Simulation summary

BiTaO4 (P-1), Ni substituting for Bi (site 2 of 2), 12.5% Ni
functional: HSE06
calculated widest gap near the Fermi level: 2.372 eV
calculated gap between filled and empty levels: 2.372 eV
net spin moment of the cell: 1 μB
largest spin moment on one atom: 0.883 μB
measured: undoped BiTaO4 (P-1): band gap = 3.06 eV (powder, UV-vis diffuse reflectance)

TiMoSe3Te (P3m1), As substituting for Se (site 2 of 3), 1 in 12
functional: r2SCAN+rVV10
substitution energy: 1.35 eV

Ba2MgBi2(100) surface (Cmc21), 9.9-Å-thick slab
functional: HSEsol
remark: doubtful: it includes the strain energy of another functional's geometry
surface energy: 0.66 J/m2

Co3Si(101) surface (I4/mcm), 6.0-Å-thick slab
functional: HSEsol
remark: doubtful
work function: 4.61 eV

FrLuSe2, (11-20) film, about 8 Å thick (on the ordered crystal's own axes), with Cs for the outermost Fr
functional: BEEF-vdW
calculated smallest direct gap: 1.973 eV

WVO4 (I41md), O-site N (N_O) (next to 2 V and 1 W), dopant: N, 4.17%
functional: r2SCAN
density of states within about 0.4 eV of the Fermi level: 0.346 states/eV per atom

MgYAg6 (C2/m), Y-site Ta (TaY), site fraction 1/4
functional: HSE06
density of states within about 0.4 eV of the Fermi level: 0.296 states/eV per atom

FrRb2TaTe4 (I-42m), neutral Ta vacancy (VTa), cell size N_atoms = 32
functional: PBE0
calculated widest gap near the Fermi level: 1.510 eV
calculated gap between filled and empty levels: 1.510 eV
net spin moment of the cell: 3 μB
largest spin moment on one atom: 0.484 μB

Y3Sc2InN6 (Cmmm), (010) surface, 7.1 Å film
functional: HSEsol
calculated band gap: 2.16 eV

TlCuPSe3 (P21/c), Tl-site Mg (MgTl), site fraction 1/8
functional: LDA
remark: doubtful: it includes the strain energy of another functional's geometry
substitution energy: 0.65 eV

Sc2RhGa3 (P63/mmc), Cd substituting for Ga, 1 in 18
functional: r2SCAN+D3(BJ)
substitution energy: 1.14 eV

YAgSe2 (P-3m1)
functional: MACE-MPA-0+D3(BJ) (machine-learned potential)
formation energy: -1.24 eV/atom

Sc9ZrAl2 (P4/mmm), neutral Al on the Sc site (AlSc) (site 1 of 4), cell size N_atoms = 24
functional: r2SCAN
density of states within about 0.4 eV of the Fermi level: 1.194 states/eV per atom

BaMoWO6 (P312)
functional: vdW-DF-C09
net magnetic moment: 0.22 μB/atom

NbO (Pm-3m), Nb-site Cu (CuNb), site fraction 1/12
functional: HSE06
substitution energy: 2.62 eV

Hf3AlCN (P-3m1), C-site B (BC), site fraction 1/8
functional: HSE12
remark: doubtful: the average over energy may be far from the value at the Fermi level itself, and can even change the other way
density of states within about 0.4 eV of the Fermi level: 0.266 states/eV per atom

Nb2Mo4IrAl (Pm)
functional: r2SCAN
density of states within about 0.4 eV of the Fermi level: 0.945 states/eV per atom

SrNi2ZnF8 (Cmmm)
functional: PBEsol
bulk modulus: 94 GPa

Au3Ge2(100) surface (P-1), 4.9-Å-thick slab
functional: HSE06
remark: doubtful
density of states within about 0.2 eV of the Fermi level: 0.394 states/eV per atom

RbUCuS3 (Cmcm), S-site Cl (ClS) (5-fold site), site fraction 1/18
functional: BEEF-vdW
remark: doubtful: it includes the strain energy of another functional's geometry
substitution energy: -0.01 eV

Ta8CrMo11C8N12 (P3m1)
functional: optB88-vdW
density of states within about 0.4 eV of the Fermi level: 0.257 states/eV per atom

Ta4SeS (Imma)
functional: r2SCAN+D3(BJ)
mean distance from S to its 5 nearest neighbours: 2.570 Å

Mg2Y3Sc(101) surface (P4/mmm), 7.0-Å-thick slab
functional: r2SCAN+SOC
remark: doubtful: it includes the strain energy of another functional's geometry
surface energy: 1.05 J/m2

Zr2Ir3PtSi4 (P-4m2), neutral Ir vacancy (5-fold site), 40-atom cell, from the pure elements
functional: r2SCAN
formation energy: 2.74 eV